DFT results

Calculations on Ba2TiSnO6 [P4/mmm] with DFT-PBEsol yield a density of 6.659 g/cm³, a mean distance to the nearest neighbour of 2.166 Å, a lattice constant a of 4.068 Å, a lattice constant c of 8.098 Å and a mean distance from the Ti site to its 6 nearest neighbours of 2.005 Å.
With TPSS, we obtain for ZrFe6Si6 [P6/mmm] (remark: doubtful) a net moment of 0.00 μB per atom.
With DFT (LDA), we obtain for antifluorite dimagnesium stannide [Fm-3m] (remark: doubtful) a density of states within about 0.2 eV of the Fermi level of 0.097 states/eV per atom.
Calculations on a 2D slab of ordered SnS0.5Se0.5 with hybrid DFT (HSE06) yield a computed smallest direct gap of 1.468 eV.
Calculations on Mg2AsBr [R3m] with SevenNet-0+D3(BJ) (machine-learned potential) yield a volume of 28.0 Å³ per atom.
Calculations on FeCoPtNi [Pmmm] with DFT (r2SCAN) yield a density of states within about 0.2 eV of the Fermi level of 0.465 states/eV per atom, a mean Fermi velocity of 4.616 10⁵ m/s, a spin polarisation near the Fermi level of -37.28 % and a largest spin moment on one atom of 3.140 μB.
In the lab, TiN (Fm-3m) at ambient pressure shows a volume of 9.51 Å³/atom (diffraction). With MEAM (force field), we obtain for rock-salt TiN [Fm-3m] (at 12 GPa) a volume of 9.2 Å³ per atom.
With PET-OMat-S (machine-learned potential), we obtain for Cu2PbNP [P4/mmm] (pressure: 4 GPa) a volume of 15.7 Å³ per atom.
With DFT-PBE, we obtain for TlGa2AlP4 [Pm] a density of 4.562 g/cm³, a mean distance to the nearest neighbour of 2.407 Å, a lattice constant a of 6.556 Å, a lattice constant b of 3.973 Å, a lattice constant c of 6.913 Å and a β of the conventional cell of 90.09 °.
In the lab, LaFeO3 (orthorhombic perovskite, Pnma) at ambient pressure shows a saturation moment per atom of 0.0088 μB (single crystal, in a saturating field, weak ferromagnetic moment of canted antiferromagnet, bulk). Calculations on LaFeO3 (lanthanum iron oxide) [R-3c] (pressure: 3 GPa) with DFT (LDA) yield a net moment of 0.62 μB per atom.
Calculations on Cd2Ta2O7 (cadmium pyrotantalate) [Fd-3m] with DFT-PBE yield a computed smallest direct gap of 2.646 eV.
With DFT-PBE, we obtain for BAlSb2 [P-4m2] (-1.2% [110] uniaxial strain) a lattice constant a of 4.016 Å, a lattice constant c of 5.942 Å, a density of 4.876 g/cm³, a mean distance to the nearest neighbour of 2.439 Å, a shortest distance from B to its first shell of neighbours of 2.375 Å and a longest distance from B to its first shell of neighbours of 2.375 Å.